We ran GGA-PBEsol on Cd4S2SeTe [No. 8] and found that its hole mass (harmonic mean over directions) is 0.203 m_e, its shear modulus (Hill average) is 15.14 GPa, its Young's modulus (Hill average) is 41.39 GPa, its Poisson's ratio (Hill average) is 0.367 and its longitudinal speed of sound in a polycrystal is 3.651 km/s.
We ran r²SCAN on CaSr2BaTe4 [No. 65] and found that its hole mass (harmonic mean over directions) is 0.386 m_e, its highest zone-centre vibration of the computed cell is 175.0 cm⁻¹ and its energy of mixing from Ba3CaTe4 and Sr3CaTe4 in the Cmmm structure is -4.027 meV/atom.
We ran TASK on Ga2Li2SeS3 [No. 5] and found that its hole mass (harmonic mean over directions) is 0.696 m_e.
When W2O2I3Br5 [No. 1] is calculated with rVV10 (remark: doubtful), the hole mass (harmonic mean over directions) is 0.419 m_e.
We ran TASK on CsRb4I5 [Immm] and found that its hole mass (harmonic mean over directions) is 1.737 m_e.
Experiment gives MgSiO3 (Pbca) a Poisson's ratio of 0.215 (295 K, Voigt-Reuss-Hill average of measured elastic constants). Experiment gives MgSiO3 (perovskite) a shear modulus of 177 GPa (single crystal, aggregate average, Brillouin spectroscopy). Experiment gives MgSiO3 (perovskite, Pnma) a longitudinal speed of sound of 10.93 km/s (isotropic aggregate value). Experiment gives MgSiO3 (phase not stated) a Young's modulus of 90 GPa (ceramic). We ran GGA-PBEsol on MgSiO3 [C2/m] and found that its hole mass (harmonic mean over directions) is 2.554 m_e, its shear modulus (Hill average) is 83.97 GPa, its Young's modulus (Hill average) is 208.2 GPa, its Poisson's ratio (Hill average) is 0.240 and its longitudinal speed of sound in a polycrystal is 8.597 km/s.
We ran DFT-LDA on NaK2RbBr4 [No. 10] and found that its hole mass (harmonic mean over directions) is 1.034 m_e.
When Bi3Mg4Cs [No. 123] is calculated with GGA-PBEsol, the hole mass (harmonic mean over directions) is 0.155 m_e, the shear modulus (Hill average) is 14.21 GPa, the Young's modulus (Hill average) is 35.01 GPa, the elastic constant C11 is 54.59 GPa and the elastic constant C12 is 9.46 GPa.
We ran mTASK on Al6P2AsSb3 [P3m1] and found that its hole mass (harmonic mean over directions) is 0.326 m_e.
When CuKCs4O2Se [No. 123] is calculated with r2SCAN+D4 (remark: doubtful), the hole mass (harmonic mean over directions) is 2.259 m_e.
When MgCdSnS3 [P3m1] is calculated with r2SCAN-L, the hole mass (harmonic mean over directions) is 0.593 m_e.
We ran r2SCAN+D3(BJ) on WLa2N4 [No. 70] and found that its hole mass (harmonic mean over directions) is 1.296 m_e.
We ran rVV10 on PoTe3Se8 [No. 5] and found that its hole mass (harmonic mean over directions) is 0.154 m_e, its shear modulus (Hill average) is 16.22 GPa, its Young's modulus (Hill average) is 40.93 GPa, its highest zone-centre vibration of the computed cell is 172.1 cm⁻¹, its energy of mixing from TeSe2 and PoSe2 in the C2 structure is 3.455 meV/atom and its Poisson's ratio (Hill average) is 0.261.
We ran DFT-LDA on Sc2SeS2 [No. 43] and found that its hole mass (harmonic mean over directions) is 0.371 m_e.
We ran optB88-vdW on Sn2MgGeO4 [No. 107] (remark: doubtful) and found that its hole mass (harmonic mean over directions) is 2.293 m_e.
When SnPb2STe2 [No. 156] is calculated with r2SCAN+rVV10 (remark: doubtful), the hole mass (harmonic mean over directions) is 0.090 m_e.